Within GGA-PBE, Hf₃SnO₈ (Amm2) is found to have a volume of 11.4 Å³/atom.
HfTa₃C₄ (Pm-3m) was studied in GGA-PBE, where its longitudinal speed of sound in a polycrystal equals 6.604 km/s, its transverse speed of sound in a polycrystal equals 4.019 km/s and its elastic Debye temperature equals 585.4 K.
CdHg₃SeTe₃ (P4/mmm) was studied in GGA-PBEsol, where its lattice constant a equals 5.939 Å, its lattice constant c equals 5.919 Å, its density equals 9.353 g/cm³ and its mean distance to the nearest neighbour equals 2.959 Å.
SnMgSiGeN₄ (Cm) (+2% biaxial strain in the (001) plane, other dimensions held) was studied in DFT-LDA, where its computed band gap equals 0.99 eV.
wurtzite InAs (P63mc) (+2.4% biaxial strain in the (11-20) plane) was studied in GFN1-xTB (tight binding), where its volume equals 28.8 Å³/atom. When unstrained InAs (F-43m) is measured, the volume is 27.79 Å³/atom (diffraction).
Within PET-OMAD-S (machine-learned potential), Li₉Ge₄ (P6₃/mmc) (remark: without LO-TO splitting) is found to have a highest zone-center phonon of 428 cm-1.
InBNSb (P3m1) was studied in GGA-PBE, where its density of states at the Fermi level equals 0.169 states/eV per atom.
In₄AlSb₅ (Imm2) (at 0.5 GPa) was studied in GGA-PBEsol, where its lattice constant a equals 4.557 Å, its lattice constant b equals 22.71 Å, its lattice constant c equals 6.403 Å, its density equals 5.489 g/cm³, its mean distance to the nearest neighbour equals 2.751 Å and its shortest distance from In to its first shell of neighbours equals 2.801 Å.
Mg6As3Bi (R-3m) (+1.5% biaxial strain in the (0001) plane, other dimensions held) was studied in PET-OMat-S (machine-learned potential), where its energy relative to the unstrained cell equals 3.605 meV/atom and its mean in-plane stress, positive in tension equals 1.455 GPa.
zinc-blende AlAs (F-43m) (-2% biaxial strain in the (001) plane) was studied in PBE+D3, where its lowest optical phonon at the zone centre (negative if imaginary) equals 364.4 cm⁻¹.
Within WC, Ba2ZrTiO6 (P4mm) (remark: doubtful: it includes the strain energy of another functional's geometry) is found to have a formation energy of -3.50 eV/atom.
Within BLYP+D3, wurtzite gallium(III) phosphide (P6₃mc) is found to have a volume of 21.5 Å³/atom. Experiment gives GaP (F-43m) a volume of 20.24 Å³/atom (diffraction).
cubic boron arsenide (F-43m) was studied in r²SCAN, where its density equals 5.202 g/cm³, its mean distance to the nearest neighbour equals 2.071 Å, its lattice constant a equals 4.784 Å and its mean distance from the As site to its 4 nearest neighbours equals 2.071 Å. When it is measured, the density is 5.22 g/cm³ and a = 4.78 Å (zincblende, 298 K).
Within PET-MAD-S 1.6 (machine-learned potential), niobium mononitride (Fm-3m) is found to have a longitudinal speed of sound in a polycrystal of 6.519 km/s, a transverse speed of sound in a polycrystal of 3.009 km/s and an elastic Debye temperature of 456.7 K. When NbN (Fm-3m) is measured, the Debye temperature is 363 K (calorimetric, heat capacity). When NbN (hexagonal epsilon-NbN, P63/mmc) is measured, the longitudinal speed of sound is 8.77 km/s (ceramic, 300 K, ultrasonic interferometry) and the transverse speed of sound is 4.91 km/s (ceramic, 300 K, ultrasonic interferometry).
ZrTaTi2Si4 (Cmmm) was studied in DFT-LDA, where its density of states within about 0.2 eV of the Fermi level equals 0.578 states/eV per atom.
Within PET-MAD-S 1.6+D3(BJ) (machine-learned potential), Na₃Li₃Cl₄I₂ (P2/m) (+1.5% biaxial strain in the (100) plane) is found to have a volume of 22.5 Å³/atom.
Hf2ZrTiSe8 (P-3m1) (-1.2% biaxial strain in the (0001) plane) was studied in DFT-LDA, where its density of states within about 0.4 eV of the Fermi level equals 0.229 states/eV per atom.
LaYAlScO₆ (R3) was studied in LDA (VWN), where its electron effective mass equals 0.63 m_e.
An isolated sheet of lead monoxide was studied in WC, where its ionization potential equals 4.26 eV.
Within PBE+D3(BJ), Hf₂S₃Se (P3m1) (+1.12% shear strain between [0001] and [11-20]) is found to have a computed smallest direct gap of 1.350 eV.
Sr₂ScNbO₆ (I4/mmm) was studied in GGA-PBE (remark: doubtful: it includes the strain energy of another functional's geometry), where its formation energy equals -3.05 eV/atom.
Within r²SCAN, MgHg₂N₂ (I4/mcm) is found to have a density of states within about 0.2 eV of the Fermi level of 0.632 states/eV per atom.
Within PBE+U, rutile ZnF2 (P42/mnm) is found to have an electron effective mass of 0.44 m_e.
NaAu₂Cu₂P₄ (P-3m1) was studied in GGA-PBEsol, where its volume equals 18.8 Å³/atom.